Calculated properties

formula & space group & case & method & remark & result & measured \\
\hline
LiNp$_3$Sb$_5$ & P6$_3$/mcm, No. 193 & - & r²SCAN+rVV10 & - & heat of formation -0.70 eV per atom & - \\
Na2MnH2O & P21/c & - & HSE & - & calculated band gap 3.17 eV & - \\
Rb2MnPdCl6 & P4/mmm & transition: Néel & PBE force theorem & - & Curie–Weiss temperature from the magnetic force theorem -120 K; magnon bandwidth W (force theorem) 419 meV; spin-wave velocity (magnetic force theorem) 32.1 km/s & - \\
TlSbTeSe & P2$_1$/m, No. 11 & - & r²SCAN+rVV10 & - & calculated band gap 0.39 eV & - \\
NiAs-type titanium monoantimonide & - & - & GGA-PBE & - & shear modulus G 45 GPa; elastic modulus (E) 116 GPa & - \\
W$_2$Re$_3$Be & P6$_3$/mmc, No. 194 & - & r²SCAN & - & calculated band gap 0.00 eV & - \\
Y$_3$GaO$_6$ & Cmc2$_1$, No. 36 & - & r²SCAN & - & heat of formation -3.45 eV per atom & - \\
Ca$_3$Au$_4$ & R-3, No. 148 & - & r²SCAN & - & heat of formation -0.82 eV per atom & - \\
copper iron tin sulfide & I-42m, No. 121 & - & GGA-PBE & - & total magnetic moment per atom 0.00 Bohr magnetons per atom & - \\
La$_8$Ni$_4$Al$_4$I$_3$ & P-6m2, No. 187 & - & PBEsol, quasi-harmonic to first order & - & orientationally averaged linear TEC α at room temperature (GGA-PBEsol) 12.8 10⁻⁶/K; average α$_L$ (PBEsol, 300–1000 K) 12.7 10⁻⁶/K; PBEsol Grüneisen parameter γ at room temperature 0.96 & - \\
KPaOF$_4$ & C2/m, No. 12 & - & r²SCAN+rVV10 & - & V/N 16.7 Å³ per atom & - \\
ScNi$_2$CuAu$_2$ & Cm, No. 8 & - & r²SCAN & - & heat of formation -0.36 eV per atom & - \\
K$_2$Na$_2$PdH$_4$ & Cmcm, No. 63 & - & HSE & - & calculated direct band gap 1.68 eV & - \\
LuSF & P63mc & - & GGA-PBE & - & density 6.67 g cm⁻³; ΔE vs. competing phases 29 meV/atom; cohesive energy per atom 5.68 eV per atom & LuSF (hexagonal β, P63/mmc): density = 6.73 g/cm³ (X-ray density) \\
DyMg7 & Im-3m & - & GGA-PBE & - & density 2.84 g cm⁻³; ΔE vs. competing phases 36 meV/atom; total DOS at the Fermi energy 0.55 per eV per atom & - \\
(C$_3$N$_3$Cl$_3$)(Cl$_2$)$_3$ & R3, No. 146 & - & r²SCAN+D4 & - & heat of formation -0.07 eV per atom & - \\
TiMnFeSi & F-43m, No. 216 & - & r²SCAN & - & density 6.72 g cm⁻³; ΔE vs. competing phases 101 meV/atom; cohesive energy per atom 4.72 eV per atom; total DOS at the Fermi energy 0.73 per eV per atom & - \\
defect chalcopyrite CdGa2S4 & I-4 & - & r²SCAN+rVV10 & - & heat of formation -0.84 eV per atom & - \\
CsCo$_2$O$_4$ & I-4, No. 82 & - & r²SCAN+U & - & calculated direct band gap 1.64 eV & - \\
LiYb$_2$In$_3$ & P3m1, No. 156 & - & r²SCAN & - & total magnetic moment per atom 0.00 Bohr magnetons per atom & - \\
LaPt$_5$As & R-3m, No. 166 & - & r²SCAN & - & V/N 18.1 Å³ per atom & - \\
ordered Ba$_{0.5}$Sr$_{0.5}$IrSn & P4/nmm, No. 129 & - & r²SCAN & - & heat of formation -0.53 eV per atom & - \\
CdMnS2 & R3m & - & r²SCAN & - & total magnetic moment per atom 0.00 Bohr magnetons per atom & - \\
HoNi2Ge2 & I4/mmm & compare: elements & LDA & 4f levels left out & LDA-calculated energy gap 0.00 eV & - \\
SbNH$_3$Cl$_7$ & P1, No. 1 & - & r²SCAN & - & total magnetic moment per atom 0.00 Bohr magnetons per atom & - \\
Rb2HfF6 & R-3 & - & PBE0 & - & total magnetic moment per atom 0.00 Bohr magnetons per atom & - \\
TlCu$_3$S$_2$ & P-3m1, No. 164 & element: Tl & r²SCAN, harmonic & - & r2SCAN frequency of the lowest optical mode at Γ (negative values denote imaginary frequencies) 40 cm⁻¹; r2SCAN maximum zone-center phonon frequency without the nonanalytic correction 429 cm⁻¹; lowest wavenumber of the cell-doubling phonons calculated with r2SCAN (negative if imaginary) 22 cm⁻¹; r²SCAN minimum phonon frequency (negative if imaginary, otherwise set to 0) 0 cm⁻¹; maximum phonon frequency (r2SCAN) 437 cm⁻¹; average phonon frequency ⟨ω⟩ calculated with r2SCAN 161 cm⁻¹ & - \\
EuGaF5 & P21 & - & the Hubbard-I limit (on PBEsol, with multiplets scaled to measurement) & - & valence of the f ion in the Hubbard-I limit 2 & - \\
cesium hexafluoroarsenate & R-3, No. 148 & - & r²SCAN+rVV10 & - & V/N 16.1 Å³ per atom & - \\
rhenium trioxide & Pnna, No. 52 & - & GGA-PBE & - & total magnetic moment per atom 0.00 Bohr magnetons per atom & - \\
CuPt$_3$O$_6$ & Cmmm, No. 65 & - & GGA-PBE & - & heat of formation -0.46 eV per atom & - \\
VMnOsSi & F-43m, No. 216 & - & GGA-PBE & - & heat of formation -0.45 eV per atom & - \\